Computed values

orthorhombic Nb<sub>3</sub>AsP<sub>2</sub> [No. 43] / LAK (remark: doubtful: it includes the strain energy of another functional's geometry) / configurational energy (C2 ordering taken as zero): 4.508 meV per atom
Sc2In2YN5 [R3m] / PET-OMat-S (machine-learned potential) (remark: without LO-TO splitting) / highest phonon wavenumber at q = 0 (without LO–TO splitting): 597 cm^-1
tetragonal HfZr<sub>3</sub>O<sub>8</sub> [No. 121] / HSEsol / calculated smallest direct gap: 5.772 eV
tetragonal Na<sub>3</sub>AsSe<sub>4</sub> [No. 114], +0.75% isotropic strain within the (001) plane / PBEsol / unit cell dimension a: 7.331 angstrom / unit-cell edge length c: 7.265 angstrom / density ρ: 3.910 g cm⁻³ / mean nearest-neighbour distance: 2.586 angstrom / minimum first-shell distance around Na: 2.980 angstrom / maximum distance from Na to its first-shell neighbors: 3.734 angstrom
orthorhombic CaSn [No. 63] / PBE / unit cell dimension a: 4.816 angstrom / b-axis length: 11.61 angstrom / unit-cell edge length c: 4.392 angstrom / density ρ: 4.296 g cm⁻³ / mean nearest-neighbour distance: 3.107 angstrom / minimum first-shell distance around Ca: 3.260 angstrom [lab value: a = 4.81, b = 11.54, c = 4.35 Å (base-centered orthorhombic Cmcm, single crystal, single-crystal X-ray diffraction, on the paper's own axes)]
orthorhombic sodium germanate [No. 36], +3% isotropic strain within the (001) plane / WC / harmonic average of the effective mass of holes over crystal directions: 3.158 m_e
tetragonal Au<sub>3</sub>In<sub>3</sub>N<sub>2</sub>Bi<sub>2</sub> [No. 99] / r2SCAN / electronic density of states near the Fermi level (within about 0.2 eV): 0.397 states/eV per atom
rock salt lanthanum monotelluride [No. 225] / PET-OMAD-S (machine-learned potential) / mean atomic volume: 32.6 Å^3/atom [lab value: volume 33.32 Å³/atom (diffraction)]
W<sub>2</sub>ReMoO<sub>8</sub>, sheet, in-plane strain: +1.5%, biaxial / MACE-MPA-0 (machine-learned potential) / strain energy: 7.726 meV per atom / average in-plane stress σ<sub>2D</sub> (+ tensile, − compressive): 3.251 N/m
cubic RhCoAl<sub>2</sub> [No. 225] / LDA / wavenumber of the lowest-lying optical phonon at the Brillouin zone centre (negative if imaginary): 224.9 cm^-1
hexagonal GaBSb<sub>2</sub> [No. 187] / PBE / electronic density of states near the Fermi level (within about 0.2 eV): 0.436 states/eV per atom / mean Fermi velocity ⟨v<sub>F</sub>⟩: 8.253 10⁵ m/s
rhombohedral ScInN<sub>2</sub> [No. 166], -1.2% isotropic strain within the (0001) plane / mBJ / calculated smallest direct gap: 3.695 eV
cubic Cr<sub>6</sub>GaPb [No. 200] / revPBE (remark: doubtful: it includes the strain energy of another functional's geometry) / E<sub>f</sub>: 0.32 eV atom⁻¹
NiAl2 [C2/m], -0.75% biaxial strain in the (001) plane / EAM (force field) / strain energy: 1.227 meV per atom / mean in-plane stress σ<sub>∥</sub> (positive = tensile): -1.897 GPa
cubic TaMnRhAl [No. 216], constrained to the TaMnCoAl lattice / r2SCAN / calculated smallest direct gap: 0.708 eV
cubic Ge<sub>3</sub>P<sub>4</sub> [No. 227] / PBEsol / electronic density of states near the Fermi level (within about 0.4 eV): 0.492 states/eV per atom
orthorhombic Sr<sub>2</sub>HfTiO<sub>6</sub> [No. 38], +1.2% [100] uniaxial strain / r2SCAN / mean atomic volume: 13.1 Å^3/atom
trigonal MgZnSe<sub>2</sub> [No. 156], -1.6% isotropic strain within the (0001) plane / PET-MAD-S 1.6 (machine-learned potential) / wavenumber of the lowest-lying optical phonon at the Brillouin zone centre (negative if imaginary): 54.86 cm^-1
tetragonal Na<sub>2</sub>Zn [No. 140] / LDA / electronic density of states near the Fermi level (within about 0.2 eV): 0.429 states/eV per atom
HfSeTe, sheet / HSE06 (remark: doubtful: this k-mesh is coarse for a metal) / electron affinity (EA): 4.56 eV
V5B2Si [I4/mcm], +2% uniaxial strain along [110] / r2SCAN / mean atomic volume: 11.2 Å^3/atom [lab value: unstrained V5B2Si (I4/mcm): volume 11.38 Å³/atom (diffraction)]
orthorhombic TiZrGe [No. 63], biaxially strained by +2.4% in the (001) plane, cell otherwise fixed / PBEsol / electronic density of states at the Fermi level N(E<sub>F</sub>): 1.276 states/eV per atom / strain energy: 18.94 meV per atom / mean in-plane stress σ<sub>∥</sub> (positive = tensile): 6.850 GPa
cubic ZnCo<sub>2</sub>Te<sub>4</sub> [No. 227] / PBEsol / calculated band gap E<sub>g</sub>: 0.00 eV
rhombohedral In<sub>5</sub>GaAlN<sub>7</sub> [No. 160], +2.4% isotropic strain within the (0001) plane / MACE-MPA-0 (machine-learned potential) / strain energy: 12.42 meV per atom / mean in-plane stress σ<sub>∥</sub> (positive = tensile): 5.449 GPa